Q: What does PET-OMAD-S (machine-learned potential) give for the (001) facet of B1 magnesia (slab thickness = 6.3 Å)?
A: The surface energy is 0.99 J/m².
As measured, it has a surface energy of 1.2 J/m² (rock-salt, (001) face).

Task: estimate the GGA-PBEsol result for the (11-20) facet of digallium tritelluride (Ga2Te3) (R-3m) (slab thickness = 4.1 Å).
Answer: mean distance to the nearest neighbour 2.618 Å, distance between the film's outermost nuclei 3.102 Å and shortest distance between two atoms 2.573 Å

Q: What does HSE give for HfO8Si2Sn (I-4m2)?
A: The calculated widest gap near the Fermi level is 4.679 eV and the calculated gap between filled and empty levels is 4.679 eV.

Q: What does r²SCAN give for Sr-åkermanite (strontium magnesium disilicate) (P-42_1m)?
A: The volume is 13.8 Å³ per atom.
Measurements on it find a volume of 13.81 Å³/atom (293 K, diffraction).

Task: estimate the r²SCAN result for the point defect V(Se)^× (site 3 of 4) in ordered Mg0.2Zn0.8S0.2Se0.8 (R3m) (30-atom simulation cell).
Answer: mean outward shift of the defect site's first shell of neighbours -0.300 Å and largest shift of a host atom 0.635 Å

Q: What does GGA-PBEsol give for ScTaGa2As2 (F222)?
A: The volume is 16.6 Å³ per atom.

Task: estimate the SevenNet-0 (machine-learned potential) result for the point defect C(i)^× in CSiW2 (P6_3/mmc) (32-atom supercell, referenced to the pure elements) (remark: doubtful: it relaxed to a cell whose proportions differ from the given one's by over 8%).
Answer: formation energy 1.48 eV

Q: What does WC give for G-phase Al12Mn?
A: The density of states within about 0.4 eV of the Fermi level is 0.293 states/eV per atom.